First-principles data

According to DFT (r2SCAN), Al3 As4 In1 (P-43m) (at 3 GPa) has a V/N of 23.2 A^3/atom.

At the GLLB-SC level, elpasolite-type Cs2NaAlF6 (-2% (001) biaxial strain) shows a calculated band-gap energy of 12.52 eV.

According to DFT (LDA), Al1 In3 N4 (P-43m) has a calculated minimum direct energy gap of 0.575 eV.

According to WC, ferroelectric lithium metaniobate (+1% (11-20) biaxial strain) (remark: without LO-TO splitting) has an ω_max(Γ) of 867 cm-1. In the lab, unstrained LiNbO3 (R-3) shows a highest zone-centre phonon of 738 cm⁻¹ (powder, Raman scattering).

According to DFT (r2SCAN), Al1 Ga2 In2 P5 (I-4m2) has a m_h* (harmonic average over directions) of 0.246 m0, a Hill-averaged shear modulus G_H of 45.38 GPa, a Hill Young's modulus E_H of 114.5 GPa, a single-crystal elastic constant C11 of 149.9 GPa and a single-crystal elastic constant C12 of 30.38 GPa.

At the DFT-PBEsol level, strontium metasilicate (Pm-3m) (uniaxial ε_[110] = +3%, ε_⊥ = 0) shows an E_strained − E_unstrained of 11.93 meV per atom and a σ_uniaxial (tensile > 0) of 12.79 GPa.

At the DFT-PBEsol level, Li3CrMo2O6 (C2/m) (remark: not the ground state) shows a V/N of 8.8 A^3/atom.

At the hybrid DFT (HSE06) level, Bi1 Hg1 I3 Zn2 (Pm) shows a calculated band-gap energy of 0.31 eV.

At the DFT-PBEsol level, Al1 Nb1 Ru1 (P-6m2) shows an E_f of -0.27 eV/atom.

At the PET-OMat-S (machine-learned potential) level, As2 Cu1 Hf1 Sr1 (I-4m2) shows a Hill-averaged shear modulus G_H of 23.43 GPa, a Hill Young's modulus E_H of 61.94 GPa, a single-crystal elastic constant C11 of 103.0 GPa, a single-crystal elastic constant C12 of 47.30 GPa, a single-crystal elastic constant C13 of 35.18 GPa and a single-crystal elastic constant C33 of 84.67 GPa.

According to SCAN+rVV10, Bi1 Mg2 N1 (R-3m) has an average DOS within approximately ±0.2 eV of the Fermi level of 0.138 states/eV per atom.

According to DFT-PBEsol, Cl1 I1 Rb1 (Cm) has a V/N of 43.1 A^3/atom.

According to DFT-PBEsol, Au1 Rb1 Se1 Te2 (C2/c) has a conduction-band effective mass of 0.20 m0.

At the PET-OMAD-S (machine-learned potential) level, magnesium metagermanate (R32) (remark: without LO-TO splitting) shows an ω_max(Γ) of 706 cm-1. Measurements on MgGeO3 (R-3) find a highest zone-centre phonon of 719 cm⁻¹ (powder, 293 K, Raman spectroscopy).

According to HSE06+D3, H (I4/mmm) (at 2 GPa) has a lowest optical phonon frequency at Γ (imaginary shown as negative) of 264.0 cm-1.

According to r²SCAN+rVV10, α-plumbous oxide (P4/nmm) (under uniaxial strain of -0.8% in the [100] direction) has a lowest optical phonon frequency at Γ (imaginary shown as negative) of 85.95 cm-1.